DFT results

SiMoN2F4 (Amm2, No. 38) by PBE+D3(BJ) -> average volume per atom 15 Å³ per atom
anatase titanium dioxide, -1.5% uniaxial deformation along [001] by Buckingham (force field) -> average volume per atom 11 Å³ per atom; vs observed: unstrained TiO2 (I41/amd): volume 11.36 Å³/atom (diffraction)